First-principles data

When CrV2O5 (C2/c) is calculated with r2SCAN, the calculated E_gap is 0.00 eV.
When La4Ti3O12 (R-3) is calculated with HSE06, the calculated E_gap is 4.56 eV. In experiments on it, the optical gap is 3.9 eV (at an unstated temperature, from a diffuse-reflectance Tauc plot, on a powder).
When Ag₂InAlSe₄ (I4̄, tetragonal) is calculated with an optimally tuned hybrid with spin-orbit coupling, the calculated E_gap is 1.99 eV.
When Sr₄Mg₄HgCo₃(PO₄)₈ (P1, triclinic) is calculated with r2SCANh, the calculated E_gap is 3.45 eV.
When Ag₈In₈Te₁₅Se (C2, monoclinic) is calculated with HSEsol, the calculated E_gap is 0.95 eV.
We ran HSE06 on monoclinic AgSbS₂ (C2/c, monoclinic) and found that its calculated E_gap is 2.12 eV. In experiments on it, the band gap is 1.7 eV (miargyrite).
When BSe (R3̄m, rhombohedral) (start: r²SCAN) is calculated with GW (G0W0@r2SCAN), the calculated E_gap is 3.16 eV.
When Hg₂Cd (I4/mmm, tetragonal) is calculated with r2SCAN, the calculated E_gap is 0.00 eV.
When In2GeSe4 (I222) is calculated with r2SCANh, the calculated E_gap is 1.96 eV.
We ran r2SCAN+rVV10 on Zr₃Te₂S₄ (P3m1, trigonal) and found that its calculated E_gap is 0.00 eV.
When FeGa (P6/mmm) is calculated with r2SCAN, the calculated E_gap is 0.00 eV.
When GeNb₂O₆ (C2/c, monoclinic) is calculated with HSE06, the calculated E_gap is 2.88 eV.
When InSbSe (P21/m) is calculated with HSE06, the calculated E_gap is 1.34 eV.
We ran HSE06 on Ga₄Al₂O₉ (C2/m, monoclinic) and found that its calculated E_gap is 4.75 eV.
We ran HSE06 on GaAl(PO₄)₂ (C2, monoclinic) and found that its calculated E_gap is 6.97 eV.
When HgGa4Sb4Te (I-4) is calculated with r2SCAN+rVV10, the calculated E_gap is 0.13 eV.
We ran r2SCAN on Sr₄Nb₅O₁₅ (C2/c, monoclinic) and found that its calculated E_gap is 0.00 eV.
We ran r2SCAN+rVV10 on LiPt₂Sn₄ (R3̄m, rhombohedral) (no spin) and found that its calculated E_gap is 0.00 eV.
When Pb₁₁MgSn₄Te₁₆ (Cm, monoclinic) is calculated with HSEsol, the calculated E_gap is 0.27 eV.
We ran HSE06 on Mg₁₅MoSi₁₆O₄₈ (Cm, monoclinic) and found that its calculated E_gap is 2.84 eV.
We ran HSE06 on Ba2ZrSnO6 (Fm-3m) and found that its calculated E_gap is 5.94 eV. Experimentally, BaZr0.5Sn0.5O3 (alloy, Pm-3m) has a band gap of 4.2 eV (UV-vis diffuse reflectance at room temperature).
We ran HSE06 on TlLuTe₂ (R3̄m, rhombohedral) and found that its calculated E_gap is 1.10 eV.
When Ca₂HgN₂ (I4/mmm, tetragonal) is calculated with HSE06, the calculated E_gap is 0.67 eV.
We ran DD-r2SCANH with spin-orbit coupling on pyrochlore Y2Ge2O7 (Fd-3m) and found that its calculated E_gap is 6.39 eV.
When Mg15CdC8 (F-43m) is calculated with r2SCANh, the calculated E_gap is 1.67 eV.
When TiNF (Pmmn, orthorhombic) is calculated with HSE06, the calculated E_gap is 1.76 eV.
When NaAgF4 (I4/mcm) is calculated with HSE06, the calculated E_gap is 3.41 eV.
We ran GW (G0W0@r2SCAN) on Zn₂GeSiN₄ (P2₁, monoclinic) (start: r²SCAN) and found that its calculated E_gap is 4.41 eV.
We ran HSE06 on verbeekite (PdSe₂) and found that its calculated E_gap is 0.90 eV. As measured, PdSe2 (Pbca) has a band gap of 0.4 eV (thermal gap).
We ran r2SCAN on CoAl₄ (Cmmm, orthorhombic) and found that its calculated E_gap is 0.00 eV.
We ran G0W0 with spin-orbit coupling on Zn₃TeSe₂ (Cc, monoclinic) and found that its calculated E_gap is 2.39 eV.
When Be₂₆PdSe₂₇ (F4̄3m, cubic) is calculated with HSE06, the calculated E_gap is 0.00 eV.